Compound, Symmetry, Case, Theory, Remark, Calculated Eg [eV], experiment
manganese chloride, -, isolated sheet, HSE03, not the ground state, 4.24, -
O8P4Zr7, "P-1, triclinic", -, HSE06@PBE, -, 1.36, -
AlBP2, -, isolated sheet, HSE06, -, 2.35, -
ordered W0.5Mo0.5Se1.5Te0.5, "P3m1, trigonal", "(0001) in-plane biaxial strain of -3.6%, no out-of-plane cell relaxation", r²SCAN, -, 0.70, -
wurtzite AlSb, P63mc, +1.5% shear strain between [11-20] and [0001], HSE06@PBE, -, 1.50, unstrained AlSb (F-43m): band gap = 1.6 eV (300 K)
ordered Ga0.8Al0.2As, "Cm, monoclinic", "+2% strain along [010], no Poisson relaxation", PBE0@PBE, -, 1.43, "Ga0.8Al0.2As (alloy, F-43m): band gap = 1.7 eV (film, host layers of quantum well solar cell)"
molybdenum ditelluride, -, "isolated sheet, uniaxial ΔL/L0 = -1.6% along the in-plane direction orthogonal to a shortest lattice vector", HSE06@PBE, -, 1.64, -
Al2O6SrZr, "R32, rhombohedral", P = 8 GPa, HSE06@PBE, -, 5.61, -
Hf2VZr, "Imm2, orthorhombic", biaxially strained by +0.5% in the (001) plane, PBE, -, 0.00, -
Sb7Sn, "R3m, rhombohedral", -0.5% uniaxial deformation along [11-20], LDA, -, 0.00, -
ordered Ga0.5Al0.5BN2, "P3m1, trigonal", -, r2SCAN+rVV10, -, 3.33, -
rhombohedral indium monoselenide, -, -2% uniaxial deformation along [11-20], PBE+D3(BJ), -, 0.41, "unstrained InSe (rhombohedral, R3m): band gap = 1.32 eV (indirect)"
VSnS4, P3m1, "+1% biaxial strain in the (0001) plane, other dimensions held", PBE+D3(BJ), -, 0.00, -
CsN2, "I4/mmm, tetragonal", -, r²SCAN, -, 0.00, -
InN4SbSr2, "C2/m, monoclinic", biaxially strained by +0.75% in the (001) plane, PBE, -, 0.43, -
Ruddlesden-Popper barium orthostannate, -, biaxially strained by -2.4% in the (001) plane, PBE, -, 2.71, -
Co2RuSi3V3, "Imm2, orthorhombic", biaxially strained by -1.2% in the (001) plane, PW91, -, 0.00, -
ordered Mg0.25Cd0.75Se0.5Te0.5, "P3m1, trigonal", -, PBE, -, 0.46, -
As2Ga3P, "Imm2, orthorhombic", -, PBE0@PBE, -, 2.10, -
Pt3Se8Ti, "C2/m, monoclinic", biaxially strained by -1.2% in the (100) plane, rev-vdW-DF2, -, 0.00, -
arsenic pentafluoride, "I4/m, tetragonal", biaxially strained by +1.6% in the (001) plane, PBE0@PBE, -, 6.87, -
tungsten disulphide, "P63/mmc, hexagonal", biaxially strained by -1.5% in the (0001) plane, GW (G0W0 from PBE), -, 1.38, unstrained WS2 (P63/mmc): band gap = 1.38 eV
Bi2GeTe4, -, "isolated sheet, +3% equibiaxial in-plane strain", HSE06@PBE, -, 1.12, -
α-aluminum oxide, "R-3c, rhombohedral", -, vdW-DF-C09, -, 5.85, "band gap = 8.8 eV (α, 300 K)"